| compound | symmetry | case | method | remark | result | expt. |
|---|---|---|---|---|---|---|
| chalcopyrite AgInSe2 | I-42d | neutral In vacancy, 32-atom cell | DFT (r2SCAN) | - | calculated largest gap near EF 0.574 eV; calculated highest occupied to lowest unoccupied eigenvalue gap 0.000 eV | undoped AgInSe2 (chalcopyrite, I-42d): band gap 1.2 eV (direct) |
| orthorhombic barium titanate | Pmm2 | N on the O site (site 2 of 3), under +0.8% of biaxial strain in the (100) plane, 1 in 24 | LDA+U | - | calculated largest gap near EF 1.397 eV; calculated highest occupied to lowest unoccupied eigenvalue gap 0.132 eV | undoped BaTiO3 (perovskite, P4mm): band gap 3.3 eV (approximate) |
| rhombohedral boron subphosphide | R-3m | - | DFT (PBE) | - | calculated largest gap near EF 2.489 eV; calculated highest occupied to lowest unoccupied eigenvalue gap 2.489 eV | band gap 3.4 eV (rhombohedral, 298 K, indirect) |
| trigonal ZnCd3Se3Te | P3m1 | Sb on the Te site, 1 in 4 | revPBE | doubtful: the moment doesn't fit the electron count, so bands are partly filled on this k-mesh | calculated largest gap near EF 0.440 eV; calculated highest occupied to lowest unoccupied eigenvalue gap 0.000 eV | - |
| monoclinic Cu7InO4 | C2/m | - | DFT (r2SCAN) | - | calculated largest gap near EF 0.505 eV; calculated highest occupied to lowest unoccupied eigenvalue gap 0.505 eV | - |
| anatase-type ZrO2 | I41/amd | - | LAK | - | calculated largest gap near EF 4.577 eV; calculated highest occupied to lowest unoccupied eigenvalue gap 4.577 eV | ZrO2 (phase not stated): band gap 5.8 eV (indirect) |
| cubic hafnium oxysulfide | P2_13 | As on the S site, 1 in 8 | DFT (r2SCAN) | - | calculated largest gap near EF 1.826 eV; calculated highest occupied to lowest unoccupied eigenvalue gap 0.149 eV | - |
| natrite (sodium carbonate) | - | B on the C site, 25% B | DFT (PBEsol) | doubtful: the moment doesn't fit the electron count, so bands are partly filled on this k-mesh | calculated largest gap near EF 3.761 eV; calculated highest occupied to lowest unoccupied eigenvalue gap 0.000 eV | - |
| Ge3Si3N8 | P-6 | Al substituting for Ge, 1 in 6 | r2SCAN+D3(BJ) | doubtful: the moment doesn't fit the electron count, so bands are partly filled on this k-mesh | calculated largest gap near EF 3.359 eV; calculated highest occupied to lowest unoccupied eigenvalue gap 0.000 eV | - |
| rhombohedral ZrSiC2 | R3m | - | HSE06@PBE | - | calculated largest gap near EF 1.914 eV; calculated highest occupied to lowest unoccupied eigenvalue gap 1.914 eV | - |
| monoclinic Fe2TeSO8F2 | C2 | neutral missing O atom (site 3 of 4), 28-atom cell | hybrid DFT (HSE06) | - | calculated largest gap near EF 2.525 eV; calculated highest occupied to lowest unoccupied eigenvalue gap 2.525 eV; net spin magnetic moment per cell 0.000 μB; largest atomic spin magnetic moment 4.050 μB | - |
| Sn2GeSi3N8 | Pm | neutral Ge-on-Sn antisite (site 1 of 2), 28-atom cell | HSE06@PBE | - | calculated largest gap near EF 3.466 eV; calculated highest occupied to lowest unoccupied eigenvalue gap 3.466 eV | - |
| 2H-WS2 | P63/mmc | neutral S vacancy, 24-atom cell | HSE06@PBE | - | calculated largest gap near EF 0.993 eV; calculated highest occupied to lowest unoccupied eigenvalue gap 0.993 eV | WS2 (layered van der Waals crystal, P63/mmc): band gap 1.4 eV (300 K, ionic liquid-gated ambipolar transistor transfer curves) |
| orthorhombic lithium arsenate | Pmn2_1 | neutral Li interstitial, 32-atom cell | DFT (r2SCAN) | - | calculated largest gap near EF 4.942 eV; calculated highest occupied to lowest unoccupied eigenvalue gap 0.000 eV | - |
| trigonal GeBrI | P3m1 | - | DFT (r2SCAN) | - | calculated largest gap near EF 2.390 eV; calculated highest occupied to lowest unoccupied eigenvalue gap 2.390 eV | - |
| beta-Si3N4 | P63/m | neutral N-on-Si antisite, 28-atom cell | hybrid DFT (HSE06) | doubtful | calculated largest gap near EF 1.098 eV; net spin magnetic moment per cell 0.000 μB; largest atomic spin magnetic moment 0.000 μB | undoped Si3N4 (amorphous): band gap 5.0 eV (stoichiometric) |
| rhombohedral WSSe | R3m | Cl on the S site, 1 in 12 | optB88-vdW | - | calculated largest gap near EF 0.791 eV; calculated highest occupied to lowest unoccupied eigenvalue gap 0.000 eV | WSSe (R3m): optical gap 1.77 eV (film, 1 layer, 295 K, micro-photoluminescence peak) |
| MgSiO3 | R3c | - | r2SCAN+D3(BJ)-ATM | - | calculated largest gap near EF 6.553 eV; calculated highest occupied to lowest unoccupied eigenvalue gap 6.553 eV | MgSiO3 (enstatite, Pbca): band gap 8.8 eV (300 K, normal-incidence specular reflectance) |
| In3Ga2Al3N8 | Pm | C substituting for N (site 5 of 8), 12.5% C | DFT (PBEsol) | doubtful | calculated largest gap near EF 0.364 eV | - |
| rhombohedral Pd2KO3 | R-3m | neutral missing O atom, 24-atom cell | HSE06@PBE | - | calculated largest gap near EF 0.915 eV; calculated highest occupied to lowest unoccupied eigenvalue gap 0.915 eV | - |
| HfTi2VO8 | Pm | - | SCAN | - | calculated largest gap near EF 2.243 eV; calculated highest occupied to lowest unoccupied eigenvalue gap 1.004 eV | - |
| tetragonal magnesium chromite | I4_1/amd | - | B3LYP | - | calculated largest gap near EF 4.595 eV; calculated highest occupied to lowest unoccupied eigenvalue gap 4.595 eV; largest atomic spin magnetic moment 2.429 μB | ordered moment 1.94 μB (for Cr, neutron diffraction); MgCr2O4 (Fd-3m): optical gap 1.95 eV (nanostructure, diffuse reflectance) |
| chalcopyrite magnesium silicon nitride | I-42d | neutral missing Si atom, 32-atom cell | MS2 | - | calculated largest gap near EF 1.821 eV; calculated highest occupied to lowest unoccupied eigenvalue gap 0.889 eV | undoped MgSiN2 (Pna21): band gap 5.6 eV (X-ray emission and absorption) |
| orthorhombic SnGe2SiO8 | Cmm2 | neutral missing Ge atom (site 1 of 2), 24-atom cell | HSEsol | - | calculated largest gap near EF 1.959 eV; calculated highest occupied to lowest unoccupied eigenvalue gap 0.171 eV; net spin magnetic moment per cell 4 μB; largest atomic spin magnetic moment 0.724 μB | - |
| TiSSe | - | Bi on the Se site in a sheet, 1 in 12 | GFN1-xTB (tight binding) | - | calculated largest gap near EF 0.486 eV; calculated highest occupied to lowest unoccupied eigenvalue gap 0.000 eV | - |
| trigonal ordered Ga0.75Al0.25N | P3m1 | - | rev-vdW-DF2 | - | calculated largest gap near EF 2.245 eV; calculated highest occupied to lowest unoccupied eigenvalue gap 2.245 eV | Ga0.75Al0.25N (alloy, P63mc): band gap 3.95 eV (film, 106 nm, 300 K, spectroscopic ellipsometry) |
| orthorhombic Zr2GeSiO8 | Cmm2 | neutral missing Zr atom (site 2 of 2), 24-atom cell | DFT (PBE) | - | calculated largest gap near EF 2.194 eV; calculated highest occupied to lowest unoccupied eigenvalue gap 0.000 eV | - |
| tetragonal aluminum arsenide | I-4m2 | Se on the As site, under -1% of biaxial strain in the (001) plane, 1 in 27 | PBEsol+D3(BJ) | - | calculated largest gap near EF 1.324 eV; calculated highest occupied to lowest unoccupied eigenvalue gap 0.000 eV | undoped AlAs (F-43m): band gap 2.16 eV (298 K) |
| MgCdS2 | P3m1 | - | DFT (PBEsol) | - | calculated largest gap near EF 1.909 eV; calculated highest occupied to lowest unoccupied eigenvalue gap 1.909 eV | - |
| orthorhombic LiH2N | Fddd | - | hybrid DFT (HSE06) | - | calculated largest gap near EF 4.466 eV; calculated highest occupied to lowest unoccupied eigenvalue gap 4.466 eV | - |
| monoclinic W2ZnCdO8 | P2 | neutral missing W atom (4-fold site), 24-atom cell | DFT (r2SCAN) | - | calculated largest gap near EF 3.192 eV; calculated highest occupied to lowest unoccupied eigenvalue gap 3.192 eV | - |
| orthorhombic TiP2S6 | Fdd2 | - | DFT (r2SCAN) | - | calculated largest gap near EF 1.672 eV; calculated highest occupied to lowest unoccupied eigenvalue gap 1.672 eV | - |